Computed values

Compound & Symmetry & Case & experimental value & Theory & Remark & Cell volume per atom [Å3/atom] \\
\hline
orthorhombic ordered Sn₀.₅Si₀.₅O₂ & Cmmm, no. 65 & - & - & PBE & - & 10.3 \\
hexagonal ZnTe & P6₃mc, no. 186 & - & volume = 27.59 Å³/atom (diffraction) & MACE-MPA-0 (machine-learned potential) & - & 29.9 \\
tetragonal FeCo₂CSn & P4/mmm, no. 123 & +0.75% (001) biaxial strain & - & PET-OMat-S (machine-learned potential) & - & 11.4 \\
SnSi7 & P-43m & +1% biaxial strain in the (001) plane & - & GFN1-xTB (tight binding) & - & 23.2 \\
face-centered cubic Ir & - & - & volume = 14.15 Å³/atom (diffraction) & PBE & - & 14.5 \\
Cu3Al5 & Pm & -1.2% biaxial strain in the (001) plane & - & PBE & - & 14.3 \\
Sb4NCl & P3m1 & - & - & rev-vdW-DF2 & - & 24.4 \\
rhombohedral TaTiSi₂ & R-3m, no. 166 & - & - & PBE & - & 16.8 \\
SrNi2As2 & I4/mmm & +1% biaxial strain in the (001) plane & - & PET-MAD-S 1.6 (machine-learned potential) & - & 18.2 \\
AgHgH3 & Pm-3m & - & - & PBEsol & - & 11.4 \\
tetragonal Ir₃Nb₄P₈ & P-4m2, no. 115 & - & - & PET-OMat-S (machine-learned potential) & - & 15.6 \\
tetragonal In₂CdSiO₆ & P4/mmm, no. 123 & at p = 16 GPa & - & MACE-MPA-0 (machine-learned potential) & - & 11.2 \\
orthorhombic MnK₂PI & Ima2, no. 46 & +2% (100) biaxial strain & - & PBE & not the ground state & 35.4 \\
Sc2InGaS6 & R3 & - & - & SevenNet-l3i5 (machine-learned potential) & - & 21.2 \\
orthorhombic Nb₃TaCN₃ & Pmm2, no. 25 & +1% [001] uniaxial strain & - & LAK & - & 11.3 \\
rhombohedral NbTaLi₂S₆ & R-3, no. 148 & -0.5% [0001] uniaxial strain & - & SevenNet-0 (machine-learned potential) & - & 18.9 \\